Simulation summary

Compound & Symmetry & Case & Functional & Remark & Result & measured \\
\hline
Al2AsP & P-4m2 & on the lattice of Ga2AsP & GGA-PBE & - & mean distance to the nearest neighbour 2.421 Å; mean distance from the Al site to its 4 nearest neighbours 2.436 Å & - \\
InB$_5$Al$_2$N$_8$ & I$\bar{4}$m2 & - & PET-OMat-S (machine-learned potential) & - & lowest optical phonon at the zone centre (negative if imaginary) 102.3 cm⁻¹ & - \\
LaAlO$_3$ & P3m1 & - & PBE0 & - & calculated smallest direct gap 4.974 eV & LaAlO3 (R-3c): band gap 5.6 eV (single crystal, optical measurement) \\
Ti$_2$N$_2$O & Cmc2$_1$ & - & GGA-PBEsol & - & volume 16.3 Å³ per atom & - \\
Mg3RuC4 & Immm & - & MACE-MPA-0 (machine-learned potential) & - & volume 11.3 Å³ per atom & - \\
SrSi6N8 & Imm2 & +4.5% shear strain between [001] and [100] & GGA-PBEsol & doubtful & mean electron mass 1.29 electron masses & - \\
Cd$_3$ZnSe$_3$Te & P3m1 & - & GGA-PBE & - & mean electron mass 0.07 electron masses & - \\
Ge2ZrTiO6 & P4/mmm & at 2 GPa & mBJ & - & calculated band gap 2.04 eV & - \\
YSc$_2$In$_2$N$_5$ & R3m & biaxial ε$_∥$ = +1.6%, (0001) plane & DFT-LDA & - & volume 12.3 Å³ per atom & - \\
Cu$_2$ZnSnO$_4$ & P$\bar{3}$m1 & - & SevenNet-l3i5 (machine-learned potential) & - & energy of formation -0.85 eV per atom & - \\
1T-PtS$_2$ & - & in the PtSe$_2$ lattice & DFT-LDA & doubtful: the gap is so narrow that the bands may be crossed or inverted & calculated band gap 0.14 eV & unstrained PtS2 (P-3m1): band gap 0.7 eV (powder, quoted from Hulliger) \\
In$_8$P$_6$AsSb & Cm & under +3.38% shear between [001] and [010] & GGA-PBE & - & energy relative to the unstrained cell 3.034 meV/atom; shear stress 1.028 GPa & - \\
Ge$_3$Si & C2/m & biaxial ε$_∥$ = +1.6%, (100) plane & PET-OMAD-S (machine-learned potential) & without LO-TO splitting & top optical phonon 428 cm⁻¹ & - \\
Ir$_2$CoNi$_5$Si$_8$ & Pm & biaxial ε$_∥$ = +1.5%, (001) plane & GGA-PBE & - & lattice constant a 5.339 Å; lattice constant b 3.389 Å; lattice constant c 11.52 Å; density 7.661 g/cm³; mean distance to the nearest neighbour 2.316 Å; shortest distance from Si to its first shell of neighbours 2.272 Å & - \\
TiMoN$_2$ & R$\bar{3}$m & - & MACE-MPA-0 (machine-learned potential) & - & volume 9.9 Å³ per atom & - \\
InGaAs2 & R-3m & - & RPBE & doubtful & mean Fermi velocity 7.726 10⁵ m/s & - \\